Computed values

We ran RPBE on Ni3Co4Mn (space group #115) (remark: doubtful: it includes the strain energy of another functional's geometry) and found that its ΔH_f is 0.04 eV atom⁻¹.
When tantalum pentoxide (space group #139) is calculated with HSE06@PBE, the calculated minimum direct band gap is 3.499 eV. In experiments on Ta2O5 (Amm2), the band gap is 4.0 eV (powder, diffuse reflectance).
When SeO2 (space group P43212) is calculated with HSE06@PBE, the calculated energy band gap is 3.65 eV.
When alpha-quartz-type GaAsO4 (space group P3121) is calculated with PBEsol, the calculated minimum direct band gap is 3.224 eV.